First-principles data

At the hybrid DFT (HSE06) level, MnTl2F6 [F-43m, #216] shows a magnetic moment per atom of 0.0 Bohr magnetons per atom.
According to DFT (r2SCAN), V2TiO4 [Fd-3m, #227] has a computed Eg of 0.8 eV.
According to r2SCAN+rVV10, BiSi2O4 [C2] has an atomic volume of 16 Å^3/atom.
Experimentally, ZrO2 (Fm-3m) has a band gap of 5.7 eV (cubic). Experimentally, ZrO2 (monoclinic, P21/c) has a smallest direct gap of 5.3 eV (electron energy loss spectroscopy). According to hybrid DFT (HSE06), cubic zirconium dioxide has a computed minimum vertical gap between the valence and conduction bands of 5.38 eV and a computed band gap in the presence of spin-orbit coupling of 4.98 eV.
According to r2SCAN+U, Co2Na2K4O5 [P4_2/mnm, #136] has a theoretical density of 2.81 g cm⁻³ and an energy above the lowest-energy combination of other phases of 56 meV/atom.
According to r2SCANh, BVO [Ama2, #40] has an E_form of -2.0 eV atom⁻¹.
At the r2SCAN+U+rVV10 level, BiTiSiO5 [P-1] shows a magnetic moment per atom of 0.0 Bohr magnetons per atom.
According to DFT (r2SCAN), YMn3O5 [P63/mmc] has a B0 of 146 GPa.
At the r2SCAN+rVV10 level, FeK4Te3 [P2_1/m, #11] shows an E_form of -0.9 eV atom⁻¹.
At the r2SCAN+rVV10 level, the (010) facet of VZnS3 [C222_1, #20] shows a valence band maximum below the vacuum level of 6.0 eV.
According to r2SCAN+rVV10, CuAuTa2Se5 [P21/m] has an E_form of -0.6 eV atom⁻¹.
According to DFT (r2SCAN), barium manganite [P-6m2, #187] has a magnetic moment per atom of 0.0 Bohr magnetons per atom.
At the a test of r2SCAN+U's magnetic order (no splitting calculated) level, Nb3Cr2O10 [P4_2/mnm, #136] shows a HSE06 mean altermagnetic band splitting of 0.000 eV.
At the r2SCAN+U level, TcMo2Ba4O12 [R-3m, #166] shows a theoretical density of 6.25 g cm⁻³ and an energy above the lowest-energy combination of other phases of 47 meV/atom.
At the QSGW with the vertex level, NbAlMg2O6 [R3, #146] shows a fundamental gap from vertex-corrected quasiparticle self-consistent GW of 7.02 eV and a smallest direct gap in vertex-corrected quasiparticle self-consistent GW of 7.02 eV.
According to r2SCAN+rVV10, HgNa2Te2 [I-42d, #122] has an E_form of -0.7 eV atom⁻¹.
At the DFT (r2SCAN) level, AgPd2Ni [P4/mmm, #123] shows a theoretical density of 10.77 g cm⁻³, an energy above the lowest-energy combination of other phases of 111 meV/atom, a cohesive energy of 3.87 eV atom⁻¹ and a N(EF) of 0.54 per eV per atom.
According to DFT (r2SCAN), CrScSi [P4/nmm, #129] has an E_form of -0.6 eV atom⁻¹.
At the G0W0 from HSE06 level, monoclinic yttrium nickelate (start: HSE06) shows a HSE06+G0W0 band gap of 1.52 eV, a smallest same-spin direct gap from G0W0 on top of HSE06 of 1.81 eV, an exchange splitting of the conduction band minimum from G0W0 on top of HSE06 of 0.88 eV and a splitting between majority- and minority-spin valence band edges in HSE06-based G0W0 of 0.65 eV.
According to DFT (r2SCAN), Rh4Sb3As [Pm, #6] has a magnetic moment per atom of 0.0 Bohr magnetons per atom.
According to PBEsol+DMFT at 600 K with a fixed double counting, paramagnetic, Ni9Sn [Cmmm] (double counting: fixed, bands: pbesol, kelvin: 600) has a DMFT gap in the paramagnetic phase of 0.0 eV, a DMFT mass enhancement of 1.90, an electronic specific heat coefficient γ per formula unit from dynamical mean-field theory of 112.8 mJ/(mol K²), a largest persistent on-site moment along one axis in the paramagnetic DMFT solution of 0.30 μB and a maximum DMFT instantaneous local moment √⟨m_z²⟩ of 1.04 μB.
At the r2SCAN+rVV10 level, Bi3W [P-3m1, #164] shows a theoretical density of 11.10 g cm⁻³, an energy above the lowest-energy combination of other phases of 63 meV/atom, a cohesive energy of 3.95 eV atom⁻¹ and a N(EF) of 0.24 per eV per atom.
At the r2SCAN+U level, Li6FeCr(CO3)2(PO4)2 [Pm] shows an atomic volume of 10 Å^3/atom.
According to r2SCAN+rVV10, Zr2Te5 [Cmcm, #63] has a computed Eg of 0.0 eV.